DFT (PBEsol) gives CsCl-type ScZn a computed E_gap of 0.00 eV.

hybrid DFT (HSE06) predicts that Ra5Ta4O15 (P-3m1) has a computed E_gap of 4.62 eV.

hybrid DFT (HSE06) gives BeAl2Te4 (I-4) a computed E_gap of 2.45 eV.

TASK predicts that Cd4ZnO5 (I-4) has a computed E_gap of 0.95 eV. In the lab, Cd0.8Zn0.2O (alloy, Fm-3m) shows an optical gap of 2.52 eV (film, Optical gap).

hybrid DFT (HSE06) predicts that GeMoO4 (C2/m) has a computed E_gap of 1.33 eV.

hybrid DFT (HSE06) predicts that Ag2GaAlS4 (I-4) has a computed E_gap of 2.74 eV.

hybrid DFT (HSE06) predicts that SrZnSnSe4 (Fdd2) has a computed E_gap of 2.57 eV. Measurements on SrZnSnSe4 (orthorhombic) find a band gap of 2.14 eV.

r2SCAN+U gives Li2VF5 (C2/c) a computed E_gap of 1.96 eV.

hybrid DFT (HSE06) gives MgAl2SiN4 (Pmn2_1) a computed E_gap of 5.54 eV.

r2SCAN+rVV10 gives AlIrSe4 (P2/m) (no spin) a computed E_gap of 0.00 eV.

vdW-DF3-opt2 gives NbSe5 (Cmcm) a computed E_gap of 0.00 eV.

DFT (PBEsol) gives B2 CoAl (Pm-3m) a computed E_gap of 0.00 eV. When CoAl (Pm-3m) is measured, the band gap is 0 eV (metallic, no gap).

hybrid DFT (HSE06) gives La2CoO4 (P4_2/ncm) a computed E_gap of 2.93 eV.

hybrid DFT (HSE06) predicts that Ce3Pt3Sb4 (I-43d) has a computed E_gap of 0.80 eV. As measured, it has a band gap of 0.08 eV.

hybrid DFT (HSE06) predicts that Mg6TeS5 (C2/m) has a computed E_gap of 2.76 eV.

hybrid DFT (HSE06) gives GaAlO3 (R-3) a computed E_gap of 6.04 eV. As measured, GaAlO3 (alloy, R-3c) has a band gap of 6.45 eV (film, XPS energy-loss onset).

hybrid DFT (HSE06) gives In2O(PO4) (P-1) a computed E_gap of 3.45 eV.

hybrid DFT (HSE06) gives SiSe (silicon monoselenide) (Cmc2_1) a computed E_gap of 1.02 eV.

hybrid DFT (HSE06) predicts that CaW2O6 (Imma) (no spin) has a computed E_gap of 0.00 eV.

DFT (r2SCAN) gives LaNi2P2 (P4/nmm) a computed E_gap of 0.00 eV. When LaNi2P2 (I4/mmm) is measured, the band gap is 0 eV (a metal, no gap).

GW (G0W0@r2SCAN) predicts that CaNiF6 (R-3) has a computed E_gap of 5.39 eV.

hybrid DFT (HSE06) predicts that CaHgZn2O4 (I-42m) has a computed E_gap of 2.03 eV.

evGW0 predicts that chalcopyrite lithium indium telluride (I-42d) has a computed E_gap of 2.81 eV. In experiments on LiInTe2 (I-42d), the band gap is 1.5 eV (tetragonal, direct).

hybrid DFT (HSE06) gives Lu2TiO5 (Ama2) a computed E_gap of 4.90 eV.